DFT results

[SevenNet-0 (machine-learned potential)] wolframite-type ZnWO4, +2.4% uniaxial deformation along [001]: mean atomic volume = 11.6 Å³/atom; vs observed: unstrained ZnWO4 (P2/c): volume = 11.03 Å³/atom (diffraction)
[PBEsol] CsSiS3 (space group P-1, no. 2): G_VRH = 11.93 GPa, VRH-averaged elastic modulus E = 30.72 GPa, VRH Poisson's ratio = 0.288, isotropic aggregate V_P = 3.580 km s⁻¹, transverse wave speed c_T in a polycrystalline solid = 1.954 km s⁻¹
[HSEsol] Rh3Pd3Zn3InGa2 (space group Cmm2, no. 35): mean atomic volume = 13.9 Å³/atom
[optB88-vdW+SOC] MnIn (space group Pm-3m, no. 221) (remark: not the ground state): density of states within about 0.2 eV of the Fermi energy = 0.927 states/eV per atom, largest atomic spin magnetic moment = 3.294 μ_B, maximum absolute site-resolved orbital moment m_orb = 0.034 μ_B
[PET-OMAD-S (machine-learned potential)] Cu2HgBr2ClI (space group P1, no. 1): G_VRH = 7.87 GPa, VRH-averaged elastic modulus E = 20.80 GPa, frequency of the highest optical mode at Γ in the computed cell = 249.5 cm^-1, mixing energy relative to Cu2HgBr3I and Cu2HgCl3I in the P1 structure = -0.528 meV/atom, VRH Poisson's ratio = 0.322, isotropic aggregate V_P = 2.303 km s⁻¹
[PBEsol] Ti4Pd (space group I4/mmm, no. 139): density of states within about 0.2 eV of the Fermi energy = 1.363 states/eV per atom
[WC] ordered Sc0.5Al0.5N (space group Pmc2_1, no. 26), +1.5% uniaxial deformation along [010]: computed minimum direct band gap = 2.091 eV
[SCAN] KCoSe2 (space group R3m, no. 160) (remark: doubtful: it includes the strain energy of another functional's geometry): E_f = -0.72 eV/atom
[vdW-DF-cx] HBr phase III (space group Cmc21), at 1 GPa (remark: without LO-TO splitting): maximum zone-center phonon frequency (no LO-TO splitting) = 1819 cm^-1
[PBEsol] Ba2TeSe2S (space group P1): B_0 = 34 GPa
[r2SCAN] AgAl2B6 (space group P6/mmm, no. 191): mass per unit volume = 4.561 g/cm³, mean nearest-neighbour distance = 1.958 Å, cell length a = 5.297 Å, lattice parameter c = 3.396 Å, average Ag-site bond length (12 nearest neighbors) = 2.469 Å
[MACE-MPA-0 (machine-learned potential)] NiCr2SnO6 (space group R3, no. 146): elastic constant C44 = 99.27 GPa, VRH Poisson's ratio = 0.300, isotropic aggregate V_P = 7.356 km s⁻¹, transverse wave speed c_T in a polycrystalline solid = 3.931 km s⁻¹, elastic-constant Debye temperature T_D = 590.0 K